Simulation summary

chalcopyrite copper gallium telluride, -3% [110] uniaxial strain | r²SCAN+SOC | volume per atom 27.0 Å³/atom
Ag2ZnSiS4 (Pc), +3% biaxial strain in the (010) plane | DD-r²SCANH+SOC | calculated band gap 3.21 eV; vs lab value: unstrained Ag2ZnSiS4 (Pc): optical gap = 3.28 eV (at an unstated temperature, by diffuse reflectance spectroscopy)
α-MgH2 (P42/mnm), at 4.5 GPa | r2SCAN meta-GGA | volume per atom 9.2 Å³/atom; vs lab value: MgH2 (P42/mnm) at ambient pressure: volume = 10.27 Å³/atom (diffraction)
Cs2HfCl6 (Fm-3m) | r2SCAN meta-GGA | static relative permittivity 5.8
Co3PtSi4 (R3), on the lattice of Co3NiSi4 | r2SCAN meta-GGA | intrinsic resistivity at 300 K 33.1 μΩ cm
InSrClBr2 (P2_1/m), biaxial ε_∥ = -2.4%, (001) plane | HSE06 hybrid DFT | calculated band gap 3.55 eV
AgPtCa6 (Amm2) | r2SCAN meta-GGA (remark: without LO-TO splitting) | highest-frequency Γ mode without LO–TO splitting 196 cm^-1
molybdenum trioxide (P6_3), biaxial ε_∥ = +2.4%, (10-10) plane | DFT (PBEsol) | static relative permittivity 16.0; vs lab value: unstrained MoO3 (phase not stated): static permittivity = 12 (77 K, at 10 kHz)
CaCs2Cl4 (I4/mmm) | r²SCAN+D3(BJ) | formation enthalpy -2.59 eV per atom
ZnPd2Mo (I4/mmm) | DFT (PBEsol) | bulk elastic modulus 211 GPa
MoNi (P21/m) | DFT (PBEsol) | volume per atom 12.7 Å³/atom
CuAuSi (F-43m) | DFT (PBEsol) | mean density of states in a window of roughly ±0.2 eV centred on E_F 0.358 states/eV per atom | Fermi velocity averaged over the Fermi surface 11.20 10⁵ m/s | Voigt–Reuss–Hill shear modulus 31.43 GPa | E_Hill 87.65 GPa | elastic tensor component C11 170.0 GPa | elastic tensor component C12 122.7 GPa